Calculated properties

Cd2GeSiO6 (R3), uniaxial strain ∥ [0001]: +0.8% | r2SCAN | minimum optical phonon frequency ω_min at the Γ point (imaginary modes negative): 115.7 1/cm | average ε_∞: 4.003 | isotropically averaged refractive index n(λ → ∞): 2.001 | birefringence n_∥ − n_⊥ relative to the optic axis: 0.060
ordered Zr0.5Ti0.5N (P4/mmm), uniaxial strain ∥ [001]: +0.5% | PET-OMat-S (machine-learned potential) | minimum optical phonon frequency ω_min at the Γ point (imaginary modes negative): 215.4 1/cm
Fe3Pt2Pd3 (P-4m2) | EAM (force field) | minimum optical phonon frequency ω_min at the Γ point (imaginary modes negative): 89.92 1/cm
HfGeO4 (Cmmm), +1% (001) biaxial strain | LDA | minimum optical phonon frequency ω_min at the Γ point (imaginary modes negative): 141.3 1/cm | average ε_∞: 4.663 | isotropically averaged refractive index n(λ → ∞): 2.159
GeSi3 (P-4m2), -3% biaxial strain in the (100) plane | PBEsol | minimum optical phonon frequency ω_min at the Γ point (imaginary modes negative): 101.9 1/cm
AlN (Fm-3m), +2% biaxial strain in the (111) plane | PBEsol | minimum optical phonon frequency ω_min at the Γ point (imaginary modes negative): 418.3 1/cm | average ε_∞: 5.288 | isotropically averaged refractive index n(λ → ∞): 2.300 | birefringence n_∥ − n_⊥ relative to the optic axis: -0.031; vs experiment: unstrained AlN (P63mc): electronic permittivity 4.6; unstrained AlN (wurtzite, P63mc): refractive index 2.15 (300 K, infrared)
cubic perovskite CsCdCl3, +1% (001) biaxial strain | PBEsol | minimum optical phonon frequency ω_min at the Γ point (imaginary modes negative): 47.16 1/cm | average ε_∞: 3.560 | isotropically averaged refractive index n(λ → ∞): 1.887 | birefringence n_∥ − n_⊥ relative to the optic axis: 0.002; vs experiment: unstrained CsCdCl3 (P63/mmc): refractive index 1.737 (at 589 nm, in the basal plane, grain immersion in white light)
Co8Ge5Si3 (R3) | SevenNet-0 (machine-learned potential) | minimum optical phonon frequency ω_min at the Γ point (imaginary modes negative): 95.85 1/cm
Ba2CeCrS6 (P4/mmm) | PET-OMat-S (machine-learned potential) | minimum optical phonon frequency ω_min at the Γ point (imaginary modes negative): -234.2 1/cm
Cd4S2SeTe (P3m1) | PBE | minimum optical phonon frequency ω_min at the Γ point (imaginary modes negative): 23.65 1/cm
CaZrO3 (P4mm) | SevenNet-0 (machine-learned potential) | minimum optical phonon frequency ω_min at the Γ point (imaginary modes negative): 77.41 1/cm
PbTiO3 (Amm2), +1.5% biaxial strain in (001), no Poisson relaxation | SevenNet-l3i5 (machine-learned potential) | minimum optical phonon frequency ω_min at the Γ point (imaginary modes negative): 48.60 1/cm